Calculated properties

rev-vdW-DF2 predicts that a sheet of graphite (C) (P63/mmc) (3 layers) has a mean nearest-neighbour (NN) spacing of 1.423 angstrom, a vertical distance between the top and bottom atoms of 6.704 angstrom and an average interlayer spacing of 3.352 angstrom.
DFT-PBE predicts that orthorhombic Cd2SeS(1 0 0) surface (Pmn21, No. 31) (8.6 Å thick film) has an ionisation energy of 5.87 eV.
DFT-PBEsol predicts that hexagonal NiFe(11-20) surface (P-6m2, No. 187) (7.4 Å thick film) has a total magnetic moment per atom of 1.70 μB per atom.
DFT-r2SCAN gives the (11-20) surface of LaCoO3 (R-3c) (5.4 Å film) (remark: doubtful: it includes the strain energy of another functional's geometry) a surface energy of 1.39 J m-2.
DFT-PBEsol predicts that rhombohedral In2O3 has a V/N of 12.8 Å³/atom. When it is measured, the volume is 12.61 Å³/atom (diffraction).
DFT-r2SCAN gives orthorhombic LaGaSb2(1 1 0) surface (C2221, No. 20) (8.5 Å thick film) (remark: doubtful) a D(E) averaged from about 0.2 eV below to about 0.2 eV above EF of 0.327 states/eV per atom.
r²SCANh+D4 gives wurtzite ZnO(10-10) surface (8.5 Å thick film) an EA of 4.31 eV. Experiment gives it an electron affinity of 4.6 eV ((10-10) face).
DFT-PBEsol predicts that a neutral vacancy on the Hf sublattice in orthorhombic HfTiO4 (Pmc21, No. 26) (24-atom supercell, referenced to the pure elements) has a defect formation energy of 15.33 eV.
PBE+D3(BJ) predicts that a sheet of alpha-SnO (P4/nmm) (2 layers) has a cleavage energy Ecl of 0.58 J m-2.
PW91 gives a (010) film of Ta2AsP (about 8 Å thick ({100} on the underlying tetragonal axes), with Bi for the outermost As) a D(E) averaged from about 0.2 eV below to about 0.2 eV above EF of 0.440 states/eV per atom.
DFT-PBE predicts that hexagonal Mg6Se2STe3 (P-62m, No. 189) has a heat of formation of -1.00 eV atom⁻¹.
PET-OMat-S (machine-learned potential) predicts that the neutral S self-interstitial in cubic Ta5AuS (F-43m, No. 216) (28-atom supercell, referenced to the pure elements) has a defect formation energy of -0.69 eV.
DFT-r2SCAN gives tetragonal BaCo2As2(1 0 1) surface (I4/mmm, No. 139) (7.4 Å thick film) (remark: doubtful) a D(E) averaged from about 0.2 eV below to about 0.2 eV above EF of 0.585 states/eV per atom, a spin polarization near EF of -12.25 % and a max. atomic spin moment ms of 1.198 Bohr magnetons.
PET-OMat-S (machine-learned potential) gives monoclinic IrCoGeSi (P21, No. 4) a heat of formation of -0.35 eV atom⁻¹.
DFT-PBEsol predicts that a neutral vacancy on the Ta sublattice in trigonal TaSi4C5 (P3m1, No. 156) (cell size N_atoms = 40) has a D(E) averaged from about 0.4 eV below to about 0.4 eV above EF of 0.130 states/eV per atom.
r²SCAN+D3(BJ)-ATM+SOC predicts that a W substitutional on vanadium in monoclinic Nb4V2C3 (C2/m, No. 12) (25% W-doped) has a D(E) averaged from about 0.4 eV below to about 0.4 eV above EF of 0.448 states/eV per atom.
DFT-PBE gives a Cd substitutional on Al (next to 6 Al, 2 Ir and 6 Pt) in orthorhombic IrPt2NiAl4 (Pmm2, No. 25) (12.5% Cd-doped) a D(E) averaged from about 0.4 eV below to about 0.4 eV above EF of 0.358 states/eV per atom.
DFT-r2SCAN gives the (0 0 1) face of hydrophilite (CaCl2) (6.2 Å thick film) an ionisation energy of 6.82 eV.
PBE+D3(BJ) gives rhombohedral InSbSe3 (R3m, No. 160) a lattice constant a of 4.006 angstrom, a unit-cell edge length c of 27.59 angstrom, a calculated density of 6.152 g cm⁻³, a mean nearest-neighbour (NN) spacing of 2.764 angstrom and an average interlayer spacing of 9.197 angstrom. Experiment gives InSbSe3 (α, orthorhombic) a density of 6.11 g/cm³ (calculated from lattice parameters).
DFT-PBE gives a Ba substitutional on La in rhombohedral LaYAl2O6 (R32, No. 155) (substituted fraction x = 1/4) a lattice constant a of 5.383 angstrom, a unit-cell edge length c of 13.06 angstrom, an average bond length at the dopant site (3 nearest neighbors) of 2.561 angstrom and a per-atom volume change ΔV/V0 of 1.243 %.
DFT-PBE gives cubic perovskite SrTiO3 an aggregate compressional wave velocity VP of 7.971 km s⁻¹, a vt (polycrystal) of 4.677 km s⁻¹ and a Debye temperature (elastic) of 669.6 K. When it is measured, the longitudinal speed of sound is 8.03 km/s (perovskite structure, polycrystal), the transverse speed of sound is 4.778 km/s (perovskite, 298 K, Hill average of single-crystal elastic constants, ultrasonic pulse) and the Debye temperature is 515 K (from heat capacity below 9 K, on a single crystal).
DFT-PBEsol gives a (010) film of Ag2InSn (about 10 Å thick (on the ordered crystal's own axes), with Sb for the outermost In) a calculated energy gap of 0.00 eV.
rev-vdW-DF2 gives a (001)-oriented slab of Cu2Sb (t ≈ 12 Å, outermost Sb atoms replaced with Ge) a D(E) averaged from about 0.2 eV below to about 0.2 eV above EF of 0.306 states/eV per atom.
DFT-PBEsol predicts that hexagonal ScZn3(0001) surface (P63/mmc, No. 194) (8.6 Å thick film) has a D(E) averaged from about 0.2 eV below to about 0.2 eV above EF of 0.413 states/eV per atom.
PET-MAD-S 1.6 (machine-learned potential) gives orthorhombic AgInBi (Imm2, No. 44) a V/N of 24.8 Å³/atom.
SevenNet-0 (machine-learned potential) gives NbFeSb half-Heusler a V/N of 17.8 Å³/atom.
DFT-PBEsol gives a neutral vacancy on the C sublattice (next to 5 Hf and 1 Ta) in tetragonal Hf4TaC5 (I4/m, No. 87) (cell size N_atoms = 30) a D(E) averaged from about 0.4 eV below to about 0.4 eV above EF of 0.185 states/eV per atom.
DFT-PBEsol gives orthorhombic IrGe (Pnma, No. 62) a D(E) averaged from about 0.2 eV below to about 0.2 eV above EF of 0.559 states/eV per atom.
DFT-PBEsol predicts that trigonal HgMg3S2Se2(11-20) surface (P3m1, No. 156) (10.4 Å thick film) has a calculated energy gap of 1.76 eV.
PBE+D3(BJ) predicts that a two-dimensional crystal of 3R-WS2 (N = 2 layers) (remark: doubtful) has an EA of 3.81 eV.
DFT-PBE gives WVS4 (P-6m2) (remark: doubtful: it includes the strain energy of another functional's geometry) a heat of formation of -0.83 eV atom⁻¹.
DFT-PBE predicts that H4FeO2Cl2 (C2/m) has a max. atomic spin moment ms of 3.315 Bohr magnetons.